Compound, Space group, Theory, E_form [eV per atom], experiment
YHfSb, I4/mmm, r2SCAN, -0.8, -
triclinic Na₈(O₂)(OH)₆, P1̄, r2SCAN+rVV10, -1.4, -
tetragonal Re₂Ga₃, I4/mmm, optB86b-vdW, 0.2, -
PbCu2O3, C2/m, r2SCAN+U+rVV10, -0.8, -
ScTaGe, P4/nmm, r2SCAN, -0.7, -
L12 Ni₃Ge, -, r2SCAN+rVV10, -0.3, formation enthalpy = -117 kJ/mol
Cu6Al19Se32, P-42m, r2SCAN, -0.9, -
Pt14CuGe, P4/mmm, r2SCAN, -0.1, -
Na2Mg5HfTa4Ru4, P4mm, r2SCAN, -0.3, -
orthorhombic NaSr₂SbO₄, Pmn2₁, r2SCAN, -2.3, -
2H-vanadium disulfide, -, r2SCAN, -1.0, -
monoclinic ScSbSe₃, C2/c, r2SCAN+rVV10, -1.1, -
triclinic SrCa₂MoO₆, P1̄, r2SCANh, -2.9, -
tetragonal MgCd₂ZnSe₄, I4̄, r2SCAN, -1.0, -
tetragonal Ti₂Os₄SnGe, P4/mmm, r2SCAN, -0.4, -
Hf6Ga3Ge6SiTe2, Imm2, r2SCAN+rVV10, -0.6, -
trigonal V₂O₅ (vanadium pentoxide), P3₁12, r2SCAN, -2.4, "V2O5 (Pmmn): formation enthalpy = -1551 kJ/mol (powder, 298 K, standard enthalpy quoted from the CRC Handbook)"
monoclinic Mg₂RhSnSbO₈, C2, HSE06, -1.8, -
orthorhombic LiCuO₂, Pnma, PBE0, -1.1, -
monoclinic Ca₂Nd₂Mn₂O₉, P2₁/c, HSE06, -2.7, -
RhIr8, I4/mmm, r2SCAN, 0.0, -
tetragonal V₂MnCo₂Si, I4₁/amd, r2SCAN, -0.3, -
hexagonal TaS₂ (tantalum disulfide), P6₃/mmc, r2SCAN, -1.2, "formation enthalpy = -354 kJ/mol (powder, Kubaschewski's thermochemical tables)"
tetragonal La₅LuSi₁₂N₂₂, P4nc, HSE06, -1.4, -